Calculated properties

Compound  Symmetry  System  experimental value  Functional  V/N [Å³ per atom]
Ni$_7$Mn$_8$O$_{24}$  #143  -  -  HSE06  9.2
Co$_{11}$Ni$_2$Pd$_3$  #221  -  -  r2SCAN  11.9
Mo$_5$Si$_6$O$_{27}$  #2  -  -  r²SCAN+rVV10  14.8
Mn$_4$OsIr$_2$Ga  #123  -  -  r2SCAN  13.8
Ge2WO5  P-1  -  -  r2SCAN  11.8
MoPdAg2  P4/nmm  -  -  r2SCAN  16.1
Li$_4$AgO$_3$  #47  -  -  r2SCAN  9.8
Zn3In2O4  R-3m  -  -  r2SCAN  14.3
Sc$_4$Ti$_2$CO$_3$N$_2$  #164  -  -  r2SCAN  10.7
CsMgMnBi$_2$  #131  -  -  r2SCAN  35.0
Na$_3$V$_5$O$_{12}$  #2  -  -  r²SCAN+U  11.8
Fr$_4$RbAu$_5$  #87  -  -  r2SCAN  48.3
Cu$_2$TiO$_3$(SeO$_3$)  #57  -  -  r²SCAN+rVV10  12.0
GeW$_2$S$_6$  #12  -  -  r²SCAN+rVV10  19.0
Cu$_2$Mg$_5$V$_2$O$_{12}$  #12  -  -  HSE06  10.3
SiO2  Ia-3d  -  SiO2 (P3121): volume = 12.58 Å³/atom (diffraction)  HSE06  14.5
IrZn$_2$Sb  #8  -  -  r²SCAN+rVV10  17.2
LiMn$_2$Ti$_2$VO$_8$  #96  -  -  r²SCAN+U  11.0
CuBS$_2$  #166  -  -  r2SCAN  14.2
MgNiAl$_5$  #10  -  -  r2SCAN  16.1
Er$_2$TiS$_5$  #55  -  -  r²SCAN+rVV10  19.2
dimanganese silicate (Mn$_2$SiO$_4$)  #148  -  Mn2SiO4 (Pnma): volume = 11.62 Å³/atom (diffraction)  r²SCAN+U  13.6
CoCl2  I-42d  -  CoCl2 (R-3m): volume = 21.09 Å³/atom (diffraction)  r²SCAN+U+rVV10  24.2
MgSc$_2$TaS$_6$  #2  spin-restricted  -  r²SCAN+rVV10  20.3
SnSb$_2$Se$_3$S  #26  -  -  r²SCAN+rVV10  27.2
CuAl$_2$SbO$_6$  #12  -  -  r²SCAN+rVV10  12.6
K2NiN2H2  C2/m  -  -  r²SCAN+rVV10  15.6
ZrTi$_2$Si  #86  -  -  r2SCAN  17.7
HfMn$_3$N  #221  -  -  r2SCAN  13.2
Sr$_2$FeRuO$_6$  #1  -  -  r2SCAN  12.0
NbFe$_4$Ru$_2$Al$_5$  #10  -  -  r2SCAN  13.2
Zr2SbO6  Cc  no spin  -  r2SCAN  12.3